First-principles data

C6H22Br4N2Sn [P-1, no. 2], at 4 GPa
functional: vdW-DF-cx
calculated smallest direct gap: 4.220 eV

CsMg2I5 [C2]
functional: DFT-PBEsol
remark: doubtful
hole mass (harmonic mean over directions): 2.217 m_e

ZnSn2HgSe4 [P2/m, no. 10]
functional: DFT (r2SCAN)
density of states within about 0.2 eV of the Fermi level: 0.252 states/eV per atom

Gd3Pt2AuIn3 [P-62m, no. 189]
functional: PBEsol+U
volume: 22 Å³/atom

BiInS3 [R3m]
functional: HISS+SOC
calculated band gap: 1.5 eV
observed: BiInS3 (Pnma): band gap 1.3 eV (film, 500 nm, optical absorption)

La2Pt4InCd3 [P-4m2, no. 115]
functional: PET-MAD-S 1.6 (machine-learned potential)
remark: without LO-TO splitting
highest zone-center phonon: 214 cm-1

ZrSeTe [C2/m, no. 12], +1.6% uniaxial strain along [010]
functional: SOGGA
density of states within about 0.2 eV of the Fermi level: 0.140 states/eV per atom

Sc5Sb4S [I4/m, no. 87]
functional: DFT (r2SCAN)
density of states within about 0.2 eV of the Fermi level: 0.267 states/eV per atom
shear modulus (Hill average): 45.76 GPa
Young's modulus (Hill average): 113.9 GPa
elastic constant C11: 157.1 GPa
elastic constant C12: 43.01 GPa
elastic constant C13: 25.31 GPa

Y3P2 [R-3m, no. 166]
functional: DFT (r2SCAN)
density: 4.135 g/cm³
mean distance to the nearest neighbour: 2.765 Å
lattice constant a: 3.972 Å
lattice constant c: 28.98 Å
mean distance from the P site to its 6 nearest neighbours: 2.791 Å

Zn4P6N12S [I-43m, no. 217]
functional: DFT (r2SCAN)
remark: doubtful
electron effective mass: 0.85 m_e

Hg4ZnSe4Te [Imm2, no. 44], +1% biaxial strain in the (001) plane
functional: GAM
calculated band gap: 0.0 eV

Zn2SnSiO6 [R3, no. 146]
functional: OFR2
volume: 10 Å³/atom

ZrPd2Ga [Fm-3m, no. 225]
functional: SOGGA
density of states within about 0.2 eV of the Fermi level: 0.644 states/eV per atom
mean Fermi velocity: 4.045 10⁵ m/s

Ta2Ru [P-3m1]
functional: RPA@PBEsol
remark: doubtful: it includes the strain energy of another functional's geometry
formation energy: -0.3 eV/atom

TaTiV2Pd12 [I4/mmm, no. 139]
functional: DFT-PBEsol
volume: 14 Å³/atom

Sc2Cu2Al2InSn [Cmmm, no. 65], +2.25% biaxial strain in the (100) plane
functional: hybrid DFT (HSE06)
volume: 19 Å³/atom